Calculated properties

Task: estimate the DFT-r2SCAN result for Ca2Mg4Te3S3 [C2/m].
Answer: hole mass (harmonic mean over directions) 0.438 m_e, shear modulus (Hill average) 28.71 GPa, Young's modulus (Hill average) 71.37 GPa, highest zone-centre vibration of the computed cell 320.2 cm⁻¹, energy of mixing from CaMg2S3 and CaMg2Te3 in the P-3m1 structure 88.15 meV/atom and Poisson's ratio (Hill average) 0.243

Task: estimate the DFT-PBEsol result for Ca2In3Sn [Cm].
Answer: density of states within about 0.2 eV of the Fermi level 0.401 states/eV per atom, Drude plasma energy (mean over directions) 3.816 eV and resistivity times mean free path, ρλ (mean over directions) 22.14 10⁻¹⁶ Ω m²

Q: What does rVV10 give for VMoSe4 [P-6m2]?
A: The net moment is 0.16 μB per atom.

Q: What does DFT-PBEsol give for AlGa3PAs2Sb [P1]?
A: The hole mass (harmonic mean over directions) is 0.127 m_e, the shear modulus (Hill average) is 40.33 GPa, the Young's modulus (Hill average) is 101.0 GPa, the highest zone-centre vibration of the computed cell is 394.7 cm⁻¹, the energy of mixing from Ga4PAs2Sb and Al4PAs2Sb in the I-4 structure is 2.970 meV/atom and the Poisson's ratio (Hill average) is 0.252.

Q: What does DFT-r2SCAN give for Mg3ZnNi2In3 [P-62m]?
A: The volume is 17.4 Å³ per atom.

Task: estimate the EV93 result for Cu2HgGeS3Se [Cm].
Answer: hole mass (harmonic mean over directions) 0.438 m_e

Task: estimate the r²SCAN+D3(BJ)-ATM result for Zr2TaNb5O12 [P1].
Answer: theoretical band gap 1.19 eV

Q: What does DFT-r2SCAN give for LaFeGe3 [I4mm]?
A: The density of states within about 0.2 eV of the Fermi level is 0.485 states/eV per atom.

Q: What does DFT-r2SCAN give for Cs2HgSnS4 [C2]?
A: The lowest optical phonon at the zone centre (negative if imaginary) is 34.15 cm⁻¹, the mean electronic relative permittivity is 4.470 and the long-wavelength refractive index (mean over directions) is 2.114.

Q: What does HLE16 give for Li2Ba2PAs [P-6m2]?
A: The mean electron mass is 0.54 electron masses.

Task: estimate the DFT (LDA) result for powellite (calcium molybdate) (+2% biaxial (001) strain at constant perpendicular cell length).
Answer: energy relative to the unstrained cell 6.887 meV/atom and mean in-plane stress, positive in tension 4.240 GPa

Q: What does r²SCAN+D3(BJ)-ATM give for WRu2Cu [Pmmm]?
A: The energy of formation is 0.08 eV per atom.

Task: estimate the DFT (LDA) result for rock-salt MgSe [Fm-3m] (-3% uniaxial strain along [111], other dimensions held).
Answer: lowest optical phonon at the zone centre (negative if imaginary) 215.7 cm⁻¹

Task: estimate the HLE16 result for Li2SiSSe2 [Cmc21] (at the lattice parameters of Li2GeSSe2).
Answer: theoretical smallest direct gap 2.953 eV

Q: What does HSEsol give for BaIr2BAs [I4mm]?
A: The theoretical band gap is 0.00 eV.

Task: estimate the DFT-PBEsol result for NiAu2AgIn [P3m1] (remark: without LO-TO splitting).
Answer: top optical phonon 204 cm⁻¹

Q: What does TASK give for Cd5SSe3Te [R3m] (pressure: 4 GPa)?
A: The theoretical smallest direct gap is 1.370 eV.

Q: What does PBEsol+D3(BJ) give for MgZn5S4Se2 [P3m1] (-2% biaxial strain in the (0001) plane)?
A: The energy relative to the unstrained cell is 7.185 meV/atom and the mean in-plane stress, positive in tension is -3.014 GPa.

Q: What does SCAN+rVV10 give for TaNb2Te6H3 [Cm]?
A: The volume is 20.4 Å³ per atom.

Task: estimate the DFT-HSE06 result for La2AgCu [Fm-3m].
Answer: lowest optical phonon at the zone centre (negative if imaginary) 57.58 cm⁻¹

Task: estimate the HISS result for ZrTaRu2 [Fm-3m].
Answer: theoretical band gap 0.00 eV

Task: estimate the r²SCAN+rVV10 result for ordered W0.25Mo0.75Se2 [P-6m2] (+1.5% [11-20] uniaxial strain).
Answer: volume 20.8 Å³ per atom

Task: estimate the PET-OMAD-S (machine-learned potential) result for ordered In0.2Al0.8N [Imm2].
Answer: volume 11.4 Å³ per atom

Q: What does DFT-HSE06 give for anatase HfO2 [I41/amd] (-2% uniaxial strain along [001])?
A: The theoretical band gap is 5.98 eV.
As measured, unstrained HfO2 (phase not stated) has a band gap of 5.9 eV.

Q: What does HSEsol give for Nb2FeMn [Fm-3m] (remark: doubtful)?
A: The lowest optical phonon at the zone centre (negative if imaginary) is 159.7 cm⁻¹.

Task: estimate the DFT-r2SCAN result for NaSrP [R-3m].
Answer: energy of formation -0.93 eV per atom

Task: estimate the DFT-HSE06 result for HfSnPtSe5S [P1] (remark: doubtful: it includes the strain energy of another functional's geometry).
Answer: energy of mixing from HfSnPtS6 and HfSnPtSe6 in the P312 structure -2.911 meV/atom

Q: What does r²SCAN-L give for ZrCdAg2 [I-4m2]?
A: The density of states within about 0.2 eV of the Fermi level is 0.440 states/eV per atom and the mean Fermi velocity is 4.636 10⁵ m/s.

Task: estimate the DFT-PBEsol result for Li6YLuAs4 [C2/m] (under biaxial strain of +3% in the (100) plane).
Answer: volume 17.5 Å³ per atom

Q: What does DFT-PBEsol give for Ba2Pd [I4/mmm] (at the lattice parameters of Sr2Pd) (remark: without LO-TO splitting)?
A: The top optical phonon is 116 cm⁻¹.

Task: estimate the DFT-HSE06 result for Nb11Os [Immm] (pressure: 12 GPa).
Answer: volume 16.4 Å³ per atom

Task: estimate the DFT (LDA) result for HP-Bi2O3 [P31c] (-0.8% biaxial strain in the (10-10) plane).
Answer: volume 15.1 Å³ per atom
In experiments on unstrained Bi2O3 (P-421c), the volume is 16.91 Å³/atom (diffraction).